First-principles data

DFT (PBE) predicts that the (001) surface of CaMoO4 (I41/a) (8.3 Å film) has a calculated E_g (direct) of 3.306 eV. In the lab, bulk CaMoO4 (I41/a) shows a band gap of 4.76 eV (single crystal, optical absorption edge).